| Compound | Symmetry | System | Functional | Lattice thermal conductivity along c at 300 K by the Boltzmann equation in HSE06 [W/(m K)] | experimental value |
|---|---|---|---|---|---|
| scandium sulfide Sc$_2$S$_3$ | C2/m | temperature: 300 | HSE | 4.49 | - |
| magnesium sulfide Mg$_{12}$S$_{23}$ | P3 | temperature: 300 | HSE | 1.59 | - |
| ZnGa$_2$O$_4$ spinel | - | temperature: 300 | HSE | 23.35 | thermal conductivity 22.13 W/(m K) (spinel, single crystal, 298 K) |
| K$_2$SnTeO$_6$ | R3 | temperature: 300 | HSE | 2.31 | - |
| cubic CdTe | - | temperature: 300 | HSE | 6.83 | thermal conductivity 7.5 W/(m K) (300 K) |
| MgGa$_2$GeN$_4$ | Cmc2$_1$ | temperature: 300 | HSE | 98.59 | - |
| Mg12SeS22 | P3 | temperature: 300 | HSE | 1.98 | - |
| Cu$_3$GeTa$_3$O$_{11}$ | R$\bar{3}$c | temperature: 300 | HSE | 2.85 | - |